Calculated properties

According to DFT-r2SCAN, eringaite (calcium scandium silicate) has a highest lattice vibrational frequency of 995 1/cm, an average phonon frequency of 442 1/cm, a θ_D (from mean phonon frequency) of 848 K, a widest phononic band gap of 185 1/cm, a vibrational zero-point energy of 82.3 meV atom⁻¹ and a heat capacity per unit mass at constant volume and 298 K of 0.708 J/g·K.
At the r²SCAN+rVV10 level, monoclinic AgOF2 in C2 (remark: may be too low, without LO-TO splitting) shows a highest lattice vibrational frequency of 1590 1/cm.
According to r²SCAN+rVV10, monoclinic C10H8MnO6 in C2/c has a highest lattice vibrational frequency of 3209 1/cm, an average phonon frequency of 1018 1/cm, a θ_D (from mean phonon frequency) of 1952 K, a widest phononic band gap of 1364 1/cm, a vibrational zero-point energy of 189.2 meV atom⁻¹ and a heat capacity per unit mass at constant volume and 298 K of 0.937 J/g·K.
According to r²SCAN+U, NiPtGeO6 in P-31c (remark: may be too low, without LO-TO splitting) has a highest lattice vibrational frequency of 683 1/cm.
According to r²SCAN+rVV10, orthorhombic Hg3CdSe4 in Pmn2_1 (remark: may be too low, without LO-TO splitting) has a highest lattice vibrational frequency of 192 1/cm.
At the DFT-r2SCAN level, hexagonal Nb3AlC2 in P6_3/mmc shows a highest lattice vibrational frequency of 658 1/cm, an average phonon frequency of 348 1/cm, a θ_D (from mean phonon frequency) of 668 K, a widest phononic band gap of 210 1/cm, a vibrational zero-point energy of 64.7 meV atom⁻¹ and a heat capacity per unit mass at constant volume and 298 K of 0.352 J/g·K.
According to DFT-r2SCAN, orthorhombic ZnInCrS4 in Imma has a highest lattice vibrational frequency of 376 1/cm, a highest longitudinal-optic mode frequency at the Brillouin zone centre of 376 1/cm, an average phonon frequency of 220 1/cm, a θ_D (from mean phonon frequency) of 422 K, a widest phononic band gap of 0 1/cm and a vibrational zero-point energy of 40.9 meV atom⁻¹.
At the DFT-r2SCAN level, monoclinic K3AlO3 in C2/m shows a highest lattice vibrational frequency of 810 1/cm and a highest longitudinal-optic mode frequency at the Brillouin zone centre of 810 1/cm.
At the DFT-r2SCAN level, Eu3(BO3)2 in C2/c shows a highest lattice vibrational frequency of 1323 1/cm, a highest longitudinal-optic mode frequency at the Brillouin zone centre of 1323 1/cm, an average phonon frequency of 433 1/cm, a θ_D (from mean phonon frequency) of 830 K, a widest phononic band gap of 282 1/cm and a vibrational zero-point energy of 80.5 meV atom⁻¹.
According to DFT-r2SCAN, trigonal SrAlIO6 in P-31c has a highest lattice vibrational frequency of 791 1/cm, a highest longitudinal-optic mode frequency at the Brillouin zone centre of 791 1/cm, an average phonon frequency of 415 1/cm, a θ_D (from mean phonon frequency) of 796 K, a widest phononic band gap of 11 1/cm and a vibrational zero-point energy of 77.2 meV atom⁻¹.
According to DFT-r2SCAN, tetragonal La2SnO2 in I4/mmm (remark: has imaginary modes; may be too low, without LO-TO splitting) has a highest lattice vibrational frequency of 538 1/cm.
According to DFT-r2SCAN, Cu2P7 in C2/m has a highest lattice vibrational frequency of 505 1/cm, an average phonon frequency of 281 1/cm, a θ_D (from mean phonon frequency) of 539 K, a widest phononic band gap of 7 1/cm, a vibrational zero-point energy of 52.2 meV atom⁻¹ and a heat capacity per unit mass at constant volume and 298 K of 0.549 J/g·K.
According to r²SCAN+U, spiroffite (Mn2Te3O8) has a highest lattice vibrational frequency of 764 1/cm, a highest longitudinal-optic mode frequency at the Brillouin zone centre of 764 1/cm, an average phonon frequency of 324 1/cm, a θ_D (from mean phonon frequency) of 622 K, a widest phononic band gap of 15 1/cm and a vibrational zero-point energy of 60.3 meV atom⁻¹.
At the r²SCAN+U level, CrP3O9 in P21/c shows a highest lattice vibrational frequency of 1354 1/cm, a highest longitudinal-optic mode frequency at the Brillouin zone centre of 1335 1/cm, an average phonon frequency of 552 1/cm, a θ_D (from mean phonon frequency) of 1059 K, a widest phononic band gap of 94 1/cm and a vibrational zero-point energy of 102.6 meV atom⁻¹.
At the r²SCAN+rVV10 level, tetragonal AmOI in P4/nmm (remark: may be too low, without LO-TO splitting) shows a highest lattice vibrational frequency of 480 1/cm.
At the r²SCAN+rVV10 level, monoclinic POF in P2_1 shows a highest lattice vibrational frequency of 1000 1/cm, a highest longitudinal-optic mode frequency at the Brillouin zone centre of 998 1/cm, an average phonon frequency of 411 1/cm, a θ_D (from mean phonon frequency) of 788 K, a widest phononic band gap of 89 1/cm and a vibrational zero-point energy of 76.4 meV atom⁻¹.
At the DFT-r2SCAN level, monoclinic Ag2SeO3 (silver(I) selenite) in P2_1/c shows a highest lattice vibrational frequency of 765 1/cm, a highest longitudinal-optic mode frequency at the Brillouin zone centre of 757 1/cm, an average phonon frequency of 255 1/cm, a θ_D (from mean phonon frequency) of 489 K, a widest phononic band gap of 196 1/cm and a vibrational zero-point energy of 47.4 meV atom⁻¹.
According to DFT-r2SCAN, orthorhombic Ba2Sr2Y2Cu6O13 in Fmm2 has a highest lattice vibrational frequency of 682 1/cm, a highest longitudinal-optic mode frequency at the Brillouin zone centre of 680 1/cm, an average phonon frequency of 273 1/cm, a θ_D (from mean phonon frequency) of 524 K, a widest phononic band gap of 0 1/cm and a vibrational zero-point energy of 50.8 meV atom⁻¹.
According to r²SCAN+rVV10, brannerite-type magnesium metavanadate has a highest lattice vibrational frequency of 1092 1/cm, a highest longitudinal-optic mode frequency at the Brillouin zone centre of 1092 1/cm, an average phonon frequency of 424 1/cm, a θ_D (from mean phonon frequency) of 814 K, a widest phononic band gap of 117 1/cm and a vibrational zero-point energy of 78.9 meV atom⁻¹.
At the DFT-r2SCAN level, triclinic Er2Cu(SO4)2(TeO3)2 in P-1 shows a highest lattice vibrational frequency of 1247 1/cm, a highest longitudinal-optic mode frequency at the Brillouin zone centre of 1247 1/cm, an average phonon frequency of 426 1/cm, a θ_D (from mean phonon frequency) of 817 K, a widest phononic band gap of 215 1/cm and a vibrational zero-point energy of 79.2 meV atom⁻¹.
According to DFT-r2SCAN, orthorhombic AgScZrS4 in Imma has a highest lattice vibrational frequency of 374 1/cm, a highest longitudinal-optic mode frequency at the Brillouin zone centre of 368 1/cm, an average phonon frequency of 202 1/cm, a θ_D (from mean phonon frequency) of 387 K, a widest phononic band gap of 0 1/cm and a vibrational zero-point energy of 37.5 meV atom⁻¹.
According to r²SCAN+rVV10, minyulite (KAl2(PO4)2F·4H2O) has a highest lattice vibrational frequency of 3452 1/cm, an average phonon frequency of 861 1/cm, a θ_D (from mean phonon frequency) of 1652 K, a widest phononic band gap of 1563 1/cm, a vibrational zero-point energy of 160.2 meV atom⁻¹ and a heat capacity per unit mass at constant volume and 298 K of 0.920 J/g·K.
According to DFT-r2SCAN, monoclinic MnSc2Se2S2 in Cm has a highest lattice vibrational frequency of 361 1/cm, a highest longitudinal-optic mode frequency at the Brillouin zone centre of 357 1/cm, an average phonon frequency of 185 1/cm, a θ_D (from mean phonon frequency) of 356 K, a widest phononic band gap of 0 1/cm and a vibrational zero-point energy of 34.5 meV atom⁻¹.
At the r²SCAN+rVV10 level, cubic Pb3SnTe4 in Pm-3m (remark: has imaginary modes; may be too low, without LO-TO splitting) shows a highest lattice vibrational frequency of 113 1/cm.
Experimentally, Sr2CuO3 (Immm) has a Debye temperature of 448 K (orthorhombic chain cuprate, calorimetric, specific heat). At the DFT-r2SCAN level, orthorhombic Sr2CuO3 (distrontium copper trioxide) in Immm shows a highest lattice vibrational frequency of 562 1/cm, a highest longitudinal-optic mode frequency at the Brillouin zone centre of 560 1/cm, an average phonon frequency of 264 1/cm, a θ_D (from mean phonon frequency) of 506 K, a widest phononic band gap of 0 1/cm and a vibrational zero-point energy of 49.1 meV atom⁻¹.
According to r²SCAN+U, A-site-ordered perovskite ErCu3Fe4O12 has a highest lattice vibrational frequency of 646 1/cm, a highest longitudinal-optic mode frequency at the Brillouin zone centre of 614 1/cm, an average phonon frequency of 361 1/cm, a θ_D (from mean phonon frequency) of 693 K, a widest phononic band gap of 21 1/cm and a vibrational zero-point energy of 67.2 meV atom⁻¹.
As measured, MgSiO3 (enstatite, Pbca) has a Debye temperature of 734 K (298 K, from elastic constants). According to DFT-r2SCAN, clinoenstatite (magnesium metasilicate) has a highest lattice vibrational frequency of 1155 1/cm, a highest longitudinal-optic mode frequency at the Brillouin zone centre of 1155 1/cm, an average phonon frequency of 500 1/cm, a θ_D (from mean phonon frequency) of 959 K, a widest phononic band gap of 92 1/cm and a vibrational zero-point energy of 93.0 meV atom⁻¹.
According to DFT-r2SCAN, tetragonal HfZrO4 (hafnium zirconate) in I4_1/a has a highest lattice vibrational frequency of 735 1/cm, a highest longitudinal-optic mode frequency at the Brillouin zone centre of 735 1/cm, an average phonon frequency of 363 1/cm, a θ_D (from mean phonon frequency) of 696 K, a widest phononic band gap of 0 1/cm and a vibrational zero-point energy of 67.5 meV atom⁻¹.
According to r²SCAN+rVV10, tetragonal AgCd2InSe4 in I-42m has a highest lattice vibrational frequency of 224 1/cm, a highest longitudinal-optic mode frequency at the Brillouin zone centre of 224 1/cm, an average phonon frequency of 124 1/cm, a θ_D (from mean phonon frequency) of 237 K, a widest phononic band gap of 23 1/cm and a vibrational zero-point energy of 23.0 meV atom⁻¹.
At the DFT-r2SCAN level, tetragonal PrBi2O4Br in P4/mmm shows a highest lattice vibrational frequency of 548 1/cm, a highest longitudinal-optic mode frequency at the Brillouin zone centre of 521 1/cm, an average phonon frequency of 242 1/cm, a θ_D (from mean phonon frequency) of 465 K, a widest phononic band gap of 0 1/cm and a vibrational zero-point energy of 45.1 meV atom⁻¹.
At the r²SCAN+rVV10 level, rhombohedral YAuTe2 in R3m shows a highest lattice vibrational frequency of 192 1/cm, a highest longitudinal-optic mode frequency at the Brillouin zone centre of 179 1/cm, an average phonon frequency of 102 1/cm, a θ_D (from mean phonon frequency) of 195 K, a widest phononic band gap of 17 1/cm and a vibrational zero-point energy of 18.9 meV atom⁻¹.
At the DFT-r2SCAN level, Ti2GaC MAX phase in P63/mmc shows a highest lattice vibrational frequency of 680 1/cm, an average phonon frequency of 328 1/cm, a θ_D (from mean phonon frequency) of 629 K, a widest phononic band gap of 177 1/cm, a vibrational zero-point energy of 60.9 meV atom⁻¹ and a heat capacity per unit mass at constant volume and 298 K of 0.446 J/g·K.